With r²SCAN, we obtain for neutral V_Ti in dizinc titanate (Imma) (supercell of 28 atoms) a net spin moment of the cell of 4 μB and a largest spin moment on one atom of 0.678 μB.
Calculations on the (101̄0) surface of SrPt₂CuSi₂ (P3̄m1) (3.6 Å thick film) with r²SCAN yield a mean distance to the nearest neighbour of 2.485 Å, a distance between the film's outermost nuclei of 2.387 Å and a shortest distance between two atoms of 2.257 Å.
With r²SCAN, we obtain for the (001) surface of wolframite-type ferrous tungstate (4.9 Å thick film) a magnetic moment of 0.67 μB/atom.
Calculations on Fe_Ni in CuAl2-type Ta₂Ni (I4/mcm) (1-in-8 replacement) with GGA-PBEsol yield a substitution energy of 0.17 eV.
With r2SCAN+rVV10, we obtain for neutral V_O (site 1 of 2) in lead(II) zirconate (Imma) (30-site supercell, all Δμ = 0 relative to the elemental phases) (remark: doubtful: the cells may differ in a second way, such as a distortion that only some of them made, so their differences needn't come from the stated change) a formation energy of 5.61 eV.
With r2SCAN+D3(BJ), we obtain for antifluorite diberyllium carbide a volume of 6.7 Å³/atom. Measurements on it find a volume of 6.77 Å³/atom (diffraction).
With HSE12s, we obtain for the (112̄0) surface of Hf₄GaSnN₂ (P6̄m2) (8.0 Å thick film) (remark: doubtful: it includes the strain energy of another functional's geometry) a surface energy of 1.77 J/m2.
With r²SCAN, we obtain for a neutral O vacancy (site 3 of 4) in Mn3TeO8 (P2) (24-atom cell) a mean outward shift of the defect site's first shell of neighbours of 0.018 Å and a largest shift of a host atom of 0.172 Å.
With SevenNet-l3i5 (machine-learned potential), we obtain for Pt₄NaNi₁₁ (P4/mmm) (middle impurity pair) an interaction energy of the pair (negative for attraction) of -0.050 eV.
Calculations on the (001) surface of lutetium(III) phosphate (I4₁/a) (8.2 Å thick film) with r²SCAN yield an electron affinity of 1.95 eV.
With r²SCAN, we obtain for neutral Cᵢ in Pt₂Cu₃ (C2/m) (supercell of 30 atoms) a largest shift of a host atom of 0.174 Å.
Calculations on Pd substituting for Ru in Ta2RuCo5 (Cmmm) (1 in 4) with PET-OMat-S (machine-learned potential) yield a substitution energy of -0.27 eV.
With GGA-PBEsol, we obtain for TaNbWSi6 (Fmm2) a formation energy of -0.51 eV/atom.
With MACE-MPA-0 (machine-learned potential), we obtain for Bi_In in Cu3Au-type Pt₃In (1-in-8 replacement) a substitution energy of 1.17 eV.
Calculations on the (010) surface of Ag₂CdSiS₃Se (Cm) (3.9 Å thick film) with r²SCAN yield an ionization potential of 5.81 eV.
With r2SCAN+SOC, we obtain for Na_Zr (14-fold site) in Zr₅Ga₄ (P6₃/mcm) (1-in-20 replacement) a density of states within about 0.4 eV of the Fermi level of 0.810 states/eV per atom.